Computed values

| Crystal | Space group | Theory | Remark | Result | measured |
|---|---|---|---|---|---|
| rock-salt NaF | Fm-3m | optB88-vdW | - | volume 12.4 Å³/atom | volume = 12.49 Å³/atom (341 K, diffraction) |
| AlLiO6Si2 | C2/c, #15 | r2SCAN | - | cohesive energy 6.18 eV per atom | - |
| hexagonal holmium manganite | P6_3cm, #185 | HSE06 | - | bulk modulus 174 GPa | - |
| zircon-type erbium orthophosphate | - | PBE+D3 | the highest of several in any direction | LO phonon at Γ 1157 cm⁻¹ | - |